Calculated properties

Crystal & Symmetry & Case & Functional & Remark & Result & experimental value \\
\hline
CdZnHgSe3 & Cc & under uniaxial strain of -2% in the [010] direction & DFT-HSE06 & - & lattice constant a 7.406 Å; lattice constant b 12.51 Å; c lattice constant 7.395 Å; mass per unit volume 6.348 g/cm³; mean NN distance 2.529 Å; minimum first-shell distance around Zn 2.462 Å & - \\
MgHgSi2As4 & I-4 & - & optB88-vdW & - & mean atomic volume 24.9 Å³ per atom & - \\
As2SiO5 & Cmc21 & - & DFT-PBEsol & - & formation energy from the elements -1.76 eV atom⁻¹ & - \\
TeSe2 & C2/m & - & r2SCAN+D3(BJ) & - & mean atomic volume 27.6 Å³ per atom & - \\
Ca3SrS4 & Cmmm & - & DFT-PBEsol & - & bulk modulus B 59 GPa & - \\
Nb4Ni4SiGe3 & I4mm & -0.75% uniaxial strain along [110] & SevenNet-0 (machine-learned potential) & - & mean atomic volume 14.4 Å³ per atom & - \\
TaSi4C4Sn & P3m1 & - & PET-OMat-S (machine-learned potential) & without LO-TO splitting & highest optical phonon frequency at Γ 879 1/cm & - \\
AlB2N3 & Cm & [100] axis strained by -3%, remaining dimensions unchanged & DFT-HSE06 & - & calculated lowest direct bandgap 4.694 eV & - \\
RuNi2Al3 & P4/mmm & - & DFT-HSE06 & doubtful: it includes the strain energy of another functional's geometry & formation energy from the elements -0.82 eV atom⁻¹ & - \\
Al2Ga3AsSb4 & R3m & - & revTPSS & doubtful: it includes the strain energy of another functional's geometry & formation energy from the elements -0.11 eV atom⁻¹ & - \\
MgAu2SiSe4 & Pmn21 & - & DFT-r2SCAN & - & mass per unit volume 6.303 g/cm³; mean NN distance 2.367 Å; lattice constant a 8.023 Å; lattice constant b 7.532 Å; c lattice constant 6.647 Å; average distance from the Au site to its 4 nearest neighbors 2.682 Å & - \\
Y2ZnSi & Amm2 & - & rev-vdW-DF2 & doubtful: it includes the strain energy of another functional's geometry & formation energy from the elements -0.63 eV atom⁻¹ & - \\
AlMn2 & I4/mcm & - & DFT-r2SCAN & not the ground state; doubtful; without LO-TO splitting & highest optical phonon frequency at Γ 604 1/cm & - \\
NiPt3Si8 & Pm-3m & - & r2SCAN+rVV10 & - & formation energy from the elements -0.39 eV atom⁻¹ & - \\
CdB2GeO6 & R-3 & - & PET-OMat-S (machine-learned potential) & - & Hill-averaged shear modulus GH 63.90 GPa; Hill-averaged Young's modulus 166.6 GPa; c11 314.1 GPa; c12 112.3 GPa; c13 84.05 GPa; c33 161.7 GPa & - \\
WCu & Pmmn & - & DFT (LDA) & - & density of states within about 0.2 eV of the Fermi energy 0.453 states/eV per atom; mean Fermi velocity ⟨vF⟩ 5.084 10⁵ m/s & - \\
FrKCl2 & R-3m & - & r2SCAN+D3(BJ) & - & mean atomic volume 36.9 Å³ per atom & - \\
Zn8SeTe7 & P-42m & - & HISS & - & calculated lowest direct bandgap 2.618 eV & - \\
SnTi2PbO6 & Amm2 & - & DFT-PBEsol & doubtful & electron band mass 1.12 m_0 & - \\
YInW2O8 & P-3m1 & - & v2-sregTM & doubtful & electron band mass 1.25 m_0 & - \\
rhombohedral perovskite lanthanum aluminate & - & - & vdW-DF3-opt2 & - & calculated bandgap 3.97 eV & band gap 5.6 eV (single crystal, optical measurement) \\
Hg2ZnCdSeTe3 & Cm & - & optB88-vdW & - & highest zone-center phonon frequency of the computed cell 184.5 1/cm & - \\
silicon phosphide & P-3m1 & biaxially strained by -1% in the (0001) plane & PBEsol on HSE06 bands + spin-orbit coupling & - & spherically averaged electron mobility μn (300 K) 203.8 cm²/(V s); average electron mobility in the strained plane at 300 K 185.1 cm²/(V s); μe,⊥(300 K) along the strain-plane normal 241.1 cm²/(V s); hole mobility μh at 300 K (averaged over directions) 193.4 cm²/(V s); average hole mobility in the strained plane at 300 K 62.39 cm²/(V s); hole mobility perpendicular to the strained plane at 300 K 455.4 cm²/(V s) & - \\
PtV & P2_1/m & - & DFT-r2SCAN & - & average distance from the Pt site to its 12 nearest neighbors 2.712 Å & - \\